DFT results

We ran r2SCAN meta-GGA on hexagonal BiO19Ta7 (space group P-6c2, no. 188) and found that its ΔHf is -3.0 eV/atom.
Experiment gives FNa (Fm-3m) a formation enthalpy of -136 kcal/mol (NaCl type, 298 K). When rock-salt FNa is calculated with r2SCAN meta-GGA, the ΔHf is -3.0 eV/atom.
We ran r2SCAN meta-GGA on monoclinic Ag6AuO48Sc5Se12 (space group C2/m, no. 12) and found that its ΔHf is -1.2 eV/atom.
Experiment gives O2W (P21/c) a formation enthalpy of -589.5 kJ/mol (298.15 K). We ran r2SCAN meta-GGA on orthorhombic O2W and found that its ΔHf is -2.1 eV/atom.
We ran r2SCAN meta-GGA on Ti3(CN2)N3 (space group Pmmm) and found that its ΔHf is -1.2 eV/atom.
When monoclinic CuGaO6Sc2Zn (space group P2/m, no. 10) is calculated with r2SCAN meta-GGA, the ΔHf is -2.6 eV/atom.
When rhombohedral Cu31O48Y (space group R3, no. 146) is calculated with r²SCAN+U, the ΔHf is -0.6 eV/atom.
We ran r2SCAN meta-GGA on HfTi2O6 (space group Cm) (no spin) and found that its ΔHf is -3.5 eV/atom.
We ran r2SCAN meta-GGA on Li4Zn3S5 (space group I-4m2) and found that its ΔHf is -1.2 eV/atom.
When rhombohedral Ca2LiNi2 (space group R-3m, no. 166) is calculated with r2SCAN meta-GGA, the ΔHf is -0.1 eV/atom.
We ran vdW-DF-cx on HfTe3 (space group P21/m) and found that its ΔHf is -0.6 eV/atom.
In the lab, SiC (phase not stated) shows a formation enthalpy of -65.3 kJ/mol (298 K, marked uncertain). We ran HSE06+D3 on 2H-SiC (space group P63mc) and found that its ΔHf is -0.3 eV/atom.
We ran r2SCAN meta-GGA on KGaAl2Te4 (space group C2/c) and found that its ΔHf is -0.7 eV/atom.
When orthorhombic Al13Cu3Mo6Zn2 (space group Pmmm, no. 47) is calculated with r2SCAN meta-GGA, the ΔHf is -0.2 eV/atom.
We ran r²SCAN+U on Ba2NiNbO6 (space group R-3m) and found that its ΔHf is -2.7 eV/atom.
We ran r2SCAN meta-GGA on cubic Ca3Ge13Ir4 (space group Pm-3n, no. 223) and found that its ΔHf is -0.4 eV/atom.
When SrCa3Se4 (space group P63mc) is calculated with r²SCAN+rVV10, the ΔHf is -2.3 eV/atom.
We ran r2SCAN meta-GGA on monoclinic Cr2F12Mg3 (space group P2_1/c, no. 14) and found that its ΔHf is -3.5 eV/atom.
When Ba7Bi4Al4O7 (space group P-31c) is calculated with r2SCAN meta-GGA, the ΔHf is -2.3 eV/atom.
When cubic AgAsMgS3 (space group P2_13, no. 198) is calculated with r2SCAN meta-GGA, the ΔHf is -0.6 eV/atom.
When orthorhombic AlF7Sn (space group Imma, no. 74) is calculated with r2SCAN meta-GGA, the ΔHf is -3.2 eV/atom.
We ran r²SCAN+rVV10 on monoclinic AsBeIZn (space group P2_1/m, no. 11) and found that its ΔHf is -0.3 eV/atom.
As measured, In2O3 (Ia-3) has a formation enthalpy of -221.3 kcal/mol, or -1.919 eV/atom (298 K). We ran r2SCAN meta-GGA on In2O3 (space group R-3) and found that its ΔHf is -1.8 eV/atom.
When monoclinic O8S2Si (space group P2_1/c, no. 14) is calculated with HSE06 hybrid DFT, the ΔHf is -1.5 eV/atom.
When monoclinic LiSe8Ta4 (space group C2/m, no. 12) is calculated with r²SCAN+rVV10, the ΔHf is -1.0 eV/atom.
We ran r2SCAN meta-GGA on monoclinic Ag7BaF48FeV7 (space group C2/m, no. 12) and found that its ΔHf is -2.6 eV/atom.
When Al2CuO4 (Fd-3m) is measured, the formation enthalpy is -1824 kJ/mol, or -2.701 eV/atom (powder, DSC of the reaction with CO). When tetragonal Al2CuO4 (space group P4_122, no. 91) is calculated with r²SCAN+U, the ΔHf is -2.6 eV/atom.
When orthorhombic HfLuO6Ta (space group P2_12_12_1, no. 19) is calculated with HSEsol, the ΔHf is -3.5 eV/atom.
We ran r2SCAN meta-GGA on Zn3Sn2Ge5P6 (space group I-43m) and found that its ΔHf is -0.2 eV/atom.
When triclinic OS5Te24Zn30 (space group P1, no. 1) is calculated with HSEsol, the ΔHf is -0.6 eV/atom.
We ran r2SCAN meta-GGA on hexagonal As2Au2CsLa (space group P6_3/mmc, no. 194) and found that its ΔHf is -0.9 eV/atom.
When tetragonal BaP4Rh2 (space group I4/mmm, no. 139) is calculated with r2SCAN meta-GGA, the ΔHf is -0.9 eV/atom.